DFT results

[r2SCAN meta-GGA] Rh2SbTe3 (space group Pm): average volume per atom = 24 Å³/atom
[r²SCAN+rVV10] Br2 Cd1 Cs2 F2 (space group I4/mmm): average volume per atom = 27 Å³/atom
[r2SCAN meta-GGA] B3 H2 Na3 O7 (space group Pnma): average volume per atom = 10 Å³/atom [experiment: volume 10.16 Å³/atom (diffraction)]
[r2SCAN meta-GGA] Ac5As2O10Cl (space group C2/m): average volume per atom = 18 Å³/atom
[r2SCAN meta-GGA] Al1 Cu4 Si1 Sr2 (space group P-3m1): average volume per atom = 20 Å³/atom
[r2SCAN meta-GGA] Al2CO (space group I-42d): average volume per atom = 11 Å³/atom
[r2SCAN meta-GGA] LaBiPuO2 (space group I4mm): average volume per atom = 22 Å³/atom
[r2SCAN meta-GGA] EuNi2 (space group Fd-3m): average volume per atom = 16 Å³/atom
[r2SCAN meta-GGA] ZnRu2O6 (space group P321): average volume per atom = 10 Å³/atom
[r2SCAN meta-GGA] BaCuGa3 (space group I4mm): average volume per atom = 21 Å³/atom
[r2SCAN meta-GGA] As1 S1 Sc1 (space group Pnma): average volume per atom = 20 Å³/atom
[r²SCAN+rVV10] CH2O2·HF (space group Pnma): average volume per atom = 9 Å³/atom